Simulation summary

Crystal, Space group, Case, lab value, Functional, Result
Y4FeRuNi2, I4/mmm, -, -, r2SCAN, lattice parameter a 4.789 Å; c-axis lattice parameter 13.31 Å; ρ 6.853 g cm⁻³; mean nearest-neighbour distance 2.906 Å; shortest Fe–X distance (X in the first shell) 2.905 Å; longest Fe–X distance (X = first-shell neighbor) 2.905 Å
Sn2GeSi, Fmm2, under biaxial strain of -1.5% in the (100) plane, -, r2SCAN, lattice parameter a 4.287 Å; lattice parameter b 10.86 Å; c-axis lattice parameter 9.908 Å; ρ 4.868 g cm⁻³; mean nearest-neighbour distance 2.535 Å; shortest Si–X distance (X in the first shell) 2.469 Å
VIrCo, P63/mmc, -0.75% biaxial strain in the (0001) plane, -, r2SCAN, lattice parameter a 4.008 Å; c-axis lattice parameter 5.244 Å; ρ 13.75 g cm⁻³; mean nearest-neighbour distance 2.417 Å; shortest V–X distance (X in the first shell) 2.314 Å; longest V–X distance (X = first-shell neighbor) 2.660 Å
Pb6S5Se, P-3m1, -, -, r2SCAN, lattice parameter a 4.248 Å; c-axis lattice parameter 20.82 Å; ρ 7.568 g cm⁻³; mean nearest-neighbour distance 2.997 Å
CH5NO2, Pc, at 3 GPa, "CH5NO2 (Pc): a = 3.775, b = 4.674, c = 9.095 Å (single crystal, 200 K, single-crystal X-ray diffraction, on the paper's own axes)", r²SCAN+D3(BJ), lattice parameter a 3.351 Å; lattice parameter b 4.517 Å; c-axis lattice parameter 8.819 Å; ρ 1.569 g cm⁻³; mean nearest-neighbour distance 1.098 Å; shortest C–X distance (X in the first shell) 1.105 Å
Ag8SF6, R-3, -, -, r2SCAN, lattice parameter a 9.147 Å; c-axis lattice parameter 9.887 Å; ρ 7.017 g cm⁻³; mean nearest-neighbour distance 2.210 Å
Ga3N2P, P31m, -, -, r2SCAN, lattice parameter a 5.900 Å; c-axis lattice parameter 5.581 Å; ρ 5.293 g cm⁻³; mean nearest-neighbour distance 2.019 Å
PdAgZnIn, F-43m, -, -, r2SCAN, lattice parameter a 6.427 Å; ρ 9.869 g cm⁻³; mean nearest-neighbour distance 2.783 Å
LuGaNb2O8, Cm, -, -, r2SCAN, lattice parameter a 12.89 Å; lattice parameter b 3.873 Å; c-axis lattice parameter 6.858 Å; ρ 5.663 g cm⁻³; mean nearest-neighbour distance 1.921 Å; conventional-cell β 106.9 deg
magnesium hexafluorosilicate (MgSiF6), Fm-3m, -, -, PBEsol, lattice parameter a 7.338 Å; ρ 2.797 g cm⁻³; mean nearest-neighbour distance 1.732 Å
NaLiCdO2, P3m1, under biaxial strain of -1.5% in the (11-20) plane, -, r2SCAN, lattice parameter a 3.355 Å; c-axis lattice parameter 6.141 Å; ρ 4.775 g cm⁻³; mean nearest-neighbour distance 2.123 Å; shortest O–X distance (X in the first shell) 1.938 Å; longest O–X distance (X = first-shell neighbor) 2.389 Å
C38-type manganese aluminum germanide, -, at 20 GPa, "MnAlGe (Cu2Sb type, P4/nmm) at ambient pressure: a = 3.914, c = 5.933 Å; MnAlGe (tetragonal, P4/nmm) at ambient pressure: density = 5.65 g/cm³", r2SCAN, lattice parameter a 3.683 Å; c-axis lattice parameter 5.772 Å; ρ 6.554 g cm⁻³; mean nearest-neighbour distance 2.420 Å; shortest Al–X distance (X in the first shell) 2.400 Å; longest Al–X distance (X = first-shell neighbor) 2.607 Å
MgCdTe2, P-4m2, +1.5% biaxial strain in the (001) plane, -, r2SCAN, lattice parameter a 4.681 Å; c-axis lattice parameter 6.348 Å; ρ 4.680 g cm⁻³; mean nearest-neighbour distance 2.816 Å; shortest Cd–X distance (X in the first shell) 2.852 Å; longest Cd–X distance (X = first-shell neighbor) 2.852 Å
SrAg4Sb2, R-3m, -, "a = 4.74, c = 25.029 Å (trigonal CaCu4P2-type, hexagonal setting, X-ray diffraction)", r2SCAN, lattice parameter a 4.750 Å; c-axis lattice parameter 25.34 Å; ρ 7.675 g cm⁻³; mean nearest-neighbour distance 2.898 Å; shortest Sr–X distance (X in the first shell) 3.390 Å; longest Sr–X distance (X = first-shell neighbor) 3.776 Å
La6AsP3Se2, C2, -, -, r2SCAN, lattice parameter a 7.464 Å; lattice parameter b 12.97 Å; c-axis lattice parameter 7.461 Å; ρ 5.655 g cm⁻³; mean nearest-neighbour distance 3.004 Å; conventional-cell β 109.5 deg
RbMg4P2As, P4/mmm, -, -, HSE06, lattice parameter a 4.392 Å; c-axis lattice parameter 10.45 Å; ρ 2.632 g cm⁻³; mean nearest-neighbour distance 2.724 Å; shortest As–X distance (X in the first shell) 2.771 Å; longest As–X distance (X = first-shell neighbor) 2.771 Å